Computed values

LuPtSn2 (P4/mmm) by PBEsol -> cell length a 4.395 angstrom, cell parameter along the c axis 4.255 angstrom, crystal density 12.27 g/cm^3, mean nearest-neighbour distance 3.059 angstrom
C15 ZrZn2 (Fd-3m) by PBEsol -> B_0 119 GPa
gadolinium oxytelluride (I4/mmm) by r²SCAN -> maximum local spin moment 6.754 Bohr magnetons
SnZr2MoS8 (P3m1) by PBE+D3(BJ) -> average volume per atom 20.6 Å3/atom
hafnium nitride (Fm-3m), fixed NbN cell by PBE -> average DOS within approximately ±0.2 eV of the Fermi level 0.274 states/eV per atom, Fermi velocity averaged over the Fermi surface 11.76 10⁵ m/s
ordered ZnS0.5Se0.5 (P3m1), biaxial ε_∥ = -0.5%, (0001) plane by HSE06@PBE -> theoretical band gap 2.41 eV
W4Se5S3 (Cm), -3.6% biaxial strain in the (100) plane, other dimensions held by GFN1-xTB (tight binding) -> energy difference ΔE with respect to the unstrained lattice 34.82 meV atom⁻¹, average in-plane normal stress (+ tensile, − compressive) -9.242 GPa
NbOS (Cmmm), P = 6 GPa by PBE -> cell length a 6.697 angstrom, b-axis length 8.519 angstrom, cell parameter along the c axis 3.175 angstrom, crystal density 5.169 g/cm^3, mean nearest-neighbour distance 2.170 angstrom, shortest O–neighbor distance in the first coordination shell 2.034 angstrom
TaNbN (P3m1), uniaxial [0001] strain of +1% by RPBE -> average DOS within approximately ±0.2 eV of the Fermi level 0.390 states/eV per atom, Fermi velocity averaged over the Fermi surface 6.297 10⁵ m/s
ordered Sn0.5Ge0.5Se (P2_1/m) by GW (G0W0 from PBEsol) -> theoretical smallest valence-to-conduction band gap at the same k-point 1.024 eV
stishovite (silica) (P4_2/mnm) by PW91 -> theoretical smallest valence-to-conduction band gap at the same k-point 5.306 eV; vs observed: optical gap 8.75 eV (single crystal, 290 K, optical absorption threshold)
Li4V3SbO8 (C2/m) by PBE+U -> average volume per atom 10.3 Å3/atom
HfWTi2O8 (Cmmm), uniaxial [100] strain of -3% by HSEsol -> maximum local spin moment 0.553 Bohr magnetons
CoPtNi2Si4 (Pm), uniaxial [001] strain of -2% by r²SCAN -> cell length a 5.178 angstrom, b-axis length 3.412 angstrom, cell parameter along the c axis 5.670 angstrom, crystal density 8.020 g/cm^3, mean nearest-neighbour distance 2.289 angstrom, shortest Ni–neighbor distance in the first coordination shell 2.234 angstrom
lithium cuprate (C2/c), uniaxial [100] strain of -0.5% by LDA (remark: doubtful) -> average lateral strain 0.104 %
germanium carbide (P3m1) by r²SCAN -> cell length a 3.226 angstrom, cell parameter along the c axis 26.42 angstrom, crystal density 5.903 g/cm^3, mean nearest-neighbour distance 1.976 angstrom, shortest distance between germanium and a neighbouring atom 1.976 angstrom
In4B4As3Bi5 (Pmm2) by PET-MAD-S 1.6 (machine-learned potential) (remark: doubtful: it relaxed to a cell whose proportions differ from the given one's by over 8%) -> formation energy per atom 0.40 eV per atom
BiCu (P6_3/mmc) by PBE -> average volume per atom 22.0 Å3/atom
Ag6AlSn (Pmm2) by MACE-MPA-0 (machine-learned potential) -> formation energy per atom -0.03 eV per atom
ReGe2 (I4/mmm) by LDA (VWN) -> average DOS within approximately ±0.2 eV of the Fermi level 0.519 states/eV per atom, Fermi velocity averaged over the Fermi surface 5.841 10⁵ m/s
ordered Hf0.75Zr0.25S2 (C2/m), uniaxial [001] strain of +1% by PBE+D3(BJ) -> average volume per atom 21.7 Å3/atom
baddeleyite-type TiO2 (P21/c), -0.5% biaxial strain in the (010) plane by revPBE (remark: doubtful) -> harmonic mean of the directional hole effective masses 1.637 m₀; vs observed: unstrained TiO2 (anatase, I41/amd): hole mass 0.8 m_e (298 K)
ruthenium by PBE -> average DOS within approximately ±0.2 eV of the Fermi level 0.777 states/eV per atom, Fermi velocity averaged over the Fermi surface 7.062 10⁵ m/s
tantalum pentoxide (Cmmm), Cmmm symmetry prior to relaxation by PBEsol -> cell length a 3.845 angstrom, b-axis length 13.02 angstrom, cell parameter along the c axis 3.865 angstrom, crystal density 7.584 g/cm^3, mean nearest-neighbour distance 1.936 angstrom, shortest distance between tantalum and a neighbouring atom 1.903 angstrom; vs observed: Ta2O5 (rhombic): density 8.2 g/cm³